| compound | symmetry | observed | method | remark | result |
|---|---|---|---|---|---|
| AlAuF6 | R-3, No. 148 | - | SevenNet-l3i5 (machine-learned potential) | without LO-TO splitting | highest zone-center phonon frequency 535 cm⁻¹ |
| strontium zirconate | R3c, No. 161 | SrZrO3 (Pnma): volume = 13.79 Å³/atom (diffraction) | r2SCAN | doubtful | volume 13.9 Å³ per atom |